CaLa3Pt8 (space group R3m) by DFT-r2SCAN => reflectance (450 nm) 51 %, reflectance (550 nm) 53 %, reflectance (633 nm) 59 %, reflectance (650 nm) 60 %
Co1 Ge1 O4 Zn1 (space group Cmcm) by r2SCAN+U => electrons per atom (filled shells, Zn 3d) 9.9, band centre from the valence band top (filled shells, Zn 3d) -5.28 eV, electrons per atom (filled shells, Co 3d) 7.2, band centre from the valence band top (filled shells, Co 3d) -2.43 eV, electrons per atom (filled shells, Ge 4s) 0.5, band centre from the valence band top (filled shells, Ge 4s) -8.02 eV
TaNbWMn (space group P4mm) by DFT-r2SCAN => states at the Fermi level 0.60 per eV per atom
Ba5 In4 S7 Te4 (space group Imm2) by DFT-HSE06 => calculated least direct gap 2.05 eV, calculated band gap with spin-orbit coupling 1.97 eV, calculated least direct gap with spin-orbit coupling 1.97 eV; vs lab value: band gap = 2.13 eV (optical absorption edge)